crystal, space group, functional, mean atomic volume [Å³ per atom], expt.
GaSrK3, P-3m1, DFT-r2SCAN, 56.1, -
AuTlTe, P213, DFT-r2SCAN, 30.8, -
InPb2SbO6, R3, DFT-HSE06, 13.8, -
parkerite (Bi2Ni3S2), -, DFT-r2SCAN, 18.4, volume = 18.28 Å³/atom (diffraction)
Rh3Sb, Pm-3m, DFT-r2SCAN, 15.1, -
Sr2Sb2O2S3, C2/m, r²SCAN+rVV10, 21.6, -
Cd2NiCa, Cmcm, DFT-r2SCAN, 20.7, -
GaNdSb2, I-42d, DFT-r2SCAN, 26.9, -